DFT results

formula & space group & case & functional & remark & result & lab value \\
\hline
Mo$_{4}$Nb & I4/m & Hf substituting for Nb (Hf$_{Nb}$), 1 out of 5 & HISS & - & average DOS within approximately ±0.4 eV of the Fermi level 0.400 states/eV per atom & - \\
W$_{2}$Ta$_{5}$Ti$_{5}$ & C2/m & neutral Ti antisite on the Ta site (Ti$_{Ta}$) (site 1 of 3), relative to the pure elements, supercell of 36 atoms & r²SCAN & - & formation energy 0.24 eV & - \\
RhKCs$_{2}$Cl$_{6}$ & Fm-3m & neutral vacancy on the Cl sublattice (V$_{Cl}$), 40-atom host supercell & GGA-PBEsol & - & net spin magnetic moment per cell 1 Bohr magnetons; maximum site-projected spin moment 0.628 Bohr magnetons & - \\
M-type TaLuO$_{4}$ & C2/c & Cd substituting for Ta (Cd$_{Ta}$), 25% Cd doping & WC & - & net spin magnetic moment per cell 3 Bohr magnetons; maximum site-projected spin moment 0.641 Bohr magnetons & - \\
Mo$_{4}$S$_{5}$Te$_{3}$ & Pm & Bi substituting for Te (Bi$_{Te}$) (site 1 of 3), 1 out of 6 & rVV10 & doubtful: the moment doesn't fit the electron count, so bands are partly filled on this k-mesh & net spin magnetic moment per cell 0.875 Bohr magnetons; maximum site-projected spin moment 0.201 Bohr magnetons & - \\
MoBaSbO$_{6}$ (11-20) & P312 & 10.8 Å thick layer & r2SCAN-L & doubtful: the cells may differ in a second way, such as a distortion that only some of them made, so their differences needn't come from the stated change & calculated minimum vertical band gap 2.079 eV & - \\
VCu$_{2}$RbS$_{4}$ & Ama2 & P substituting for S (P$_{S}$) (next to 2 Cu and 1 V), 1 out of 16 & GGA-PBEsol & - & calculated maximum gap around the Fermi energy 0.809 eV; calculated energy gap between occupied and unoccupied states 0.000 eV & undoped VCu2RbS4 (Ama2): band gap = 1.45 eV (optical measurement) \\
BaSr2Mg & C2/m & neutral C interstitial, 32-atom cell & HSE & - & average DOS within approximately ±0.4 eV of the Fermi level 0.955 states/eV per atom & - \\
Ir2O2F3 & C2/c & - & HSE & - & average DOS within approximately ±0.4 eV of the Fermi level 0.291 states/eV per atom & - \\
AlCuCo & F-43m & Pt substituting for Cu (Pt$_{Cu}$), 1 out of 8 & DFT-LDA & - & average DOS within approximately ±0.4 eV of the Fermi level 1.122 states/eV per atom; net spin magnetic moment per cell 0.004 Bohr magnetons; maximum site-projected spin moment 0.004 Bohr magnetons & - \\
BiHfSr$_{2}$O$_{6}$ (010) & P2$_{1}$/c & 11.9 Å thick layer & r²SCAN & - & electron affinity χ 3.71 eV & - \\
Al$_{5}$P$_{4}$Sb & Cm & - & HSE & - & minimum nearest-neighbour distance 2.364 Å & - \\
PtRhCo$_{2}$V$_{2}$ & Pm & - & r²SCAN & - & cell volume per atom 12.5 Å³/atom & - \\
Sc$_{5}$RbTe$_{8}$ & C2/m & neutral vacancy on the Te sublattice (V$_{Te}$) (site 2 of 4), 28-atom host supercell & B1WC & doubtful: the moment doesn't fit the electron count, so bands are partly filled on this k-mesh & calculated maximum gap around the Fermi energy 0.869 eV; calculated energy gap between occupied and unoccupied states 0.000 eV; net spin magnetic moment per cell 1.001 Bohr magnetons; maximum site-projected spin moment 0.126 Bohr magnetons & - \\
Pt$_{2}$CoRh (11-20) & R-3m & 8.1 Å thick layer & r²SCAN & doubtful & E$_{vac}$ − E$_{F}$ 4.80 eV & - \\
Rh$_{2}$WMg & P4/mmm & Zr substituting for W (Zr$_{W}$), 1 out of 8 & r²SCAN & - & average DOS within approximately ±0.4 eV of the Fermi level 0.536 states/eV per atom & - \\
Ti$_{3}$Si & Cmcm & As substituting for Si (As$_{Si}$), 1 out of 8 & r2SCAN+SOC & doubtful: the cells may differ in a second way, such as a distortion that only some of them made, so their differences needn't come from the stated change & average DOS within approximately ±0.4 eV of the Fermi level 0.925 states/eV per atom & - \\
MoLuO$_{4}$Cl (010) & P-1 & 11.9 Å thick layer & GGA-PBEsol & - & electron affinity χ 5.23 eV & - \\
ZrLa$_{6}$O$_{12}$ & R-3 & neutral O self-interstitial (O$_{i}$), relative to the pure elements, supercell of 38 atoms & SevenNet-l3i5 (machine-learned potential) & - & formation energy 0.38 eV & - \\
Hg$_{4}$CdTe$_{5}$ (100) & Imm2 & 9.2 Å thick layer & HSE & doubtful: the cells may differ in a second way, such as a distortion that only some of them made, so their differences needn't come from the stated change & ionisation energy 5.44 eV & - \\
ZnFe$_{2}$Ba$_{3}$O$_{9}$ & P-3m1 & - & r²SCAN & - & average DOS within approximately ±0.4 eV of the Fermi level 0.274 states/eV per atom; spin polarization near E$_{F}$ -29.28 %; maximum site-projected spin moment 2.692 Bohr magnetons & - \\
AlPtCaBa & R3m & La substituting for Ba (La$_{Ba}$), 1 out of 7 & PET-MAD-S 1.6 (machine-learned potential) & - & substitutional energy -0.01 eV & - \\
InGeTe3 & P-31m & sheet, 2 layers & DFT-LDA & - & electron affinity χ 4.79 eV & - \\
Co2NiRu5Ge2Si6 & P1 & - & HISS & doubtful: it includes the strain energy of another functional's geometry & enthalpy of mixing ΔH$_{mix}$ from the R3 end members CoNi$_{3}$GeSi$_{3}$ and CoRu$_{3}$GeSi$_{3}$ 46.03 meV atom⁻¹ & - \\
AlInZr$_{6}$ & Pm-3 & Ga substituting for Al (Ga$_{Al}$), 1 out of 4 & r²SCAN & - & substitutional energy -0.22 eV & - \\
La3ScZn4 & P4/mmm & neutral Zn-on-La antisite (12-fold site), 32-atom cell, from the pure elements & GGA-PBEsol & doubtful & formation energy 0.24 eV & - \\
AlGa$_{4}$P$_{4}$Sb (010) & Cm & 7.9 Å thick layer & r²SCAN & - & electron affinity χ 4.09 eV & - \\
Ga$_{4}$InP$_{5}$ & R3m & - & DFT-LDA & - & m$_{e}$* 0.10 m_0 & - \\
GaIrGe$_{2}$ (110) & Cmcm & 7.1 Å thick layer & HSEsol & doubtful & E$_{vac}$ − E$_{F}$ 4.50 eV & - \\
Ga2Al2AsSb3 & Pmm2 & neutral Sb-on-As antisite, 32-atom cell & AM05 & - & calculated maximum gap around the Fermi energy 0.301 eV; calculated energy gap between occupied and unoccupied states 0.301 eV & - \\
InPd$_{4}$Pt$_{2}$ (110) & C2/m & 10.7 Å thick layer & HSE & - & average DOS within approximately ±0.2 eV of the Fermi level 0.630 states/eV per atom & - \\
NbTi$_{2}$Sb & - & (110)-oriented film, about 10 Å thick, orientation given in the ordered crystal's axes, with bismuth in place of the outermost antimony & r²SCAN & - & calculated bandgap energy 0.00 eV & - \\